DFT results

| formula | space group | case | theory | remark | result | experiment |
|---|---|---|---|---|---|---|
| CuInW2O8 | C2/c | - | GGA-PBEsol | - | average distance between In and its 6 nearest neighbours 2.164 Å | - |
| (0001)-oriented t-tellurium surface | - | 10.0 Å film | HSE06+D3(BJ) | - | theoretical VBM–CBM gap 0.00 eV | bulk Te (P3121): band gap = 0.33 eV |
| HfSSe | Cm | two-dimensional structure, 1 layer | PBE0@PBE | - | theoretical VBM–CBM gap 2.17 eV | - |
| rutile-type magnesium fluoride | - | neutral hydrogen interstitial, 24-atom cell | HSEsol | - | theoretical ε(lowest unoccupied) − ε(highest occupied) 3.982 eV; net magnetic moment of the simulation cell (spin only) 1 μB; largest single-site spin moment (m_max) 0.364 μB | - |
| Zn2Cd2SSeTe2 | Pmm2 | - | GGA-PBEsol | - | conduction-band effective mass 0.08 mₑ | - |
| (100)-oriented CrSnO4 surface | Cmmm | 6.5 Å film | PBEsol+U | - | work function φ 7.28 eV | - |
| (100)-oriented MnP-type nickel monosilicide surface | - | 7.7 Å film | GGA-PBE | doubtful: it includes the strain energy of another functional's geometry | surface energy per unit area 2.24 J m-2 | - |
| YLuSi2O7 | C2 | - | SevenNet-l3i5 (machine-learned potential) | - | isotropic shear modulus μ (Hill approximation) 62.15 GPa; E_VRH 163.1 GPa; highest phonon frequency at q = 0 for the cell used in the calculation 1045 cm⁻¹; VRH Poisson's ratio 0.312; longitudinal sound speed in the polycrystalline material 6.745 km/s; S-wave velocity of the polycrystalline material 3.525 km/s | - |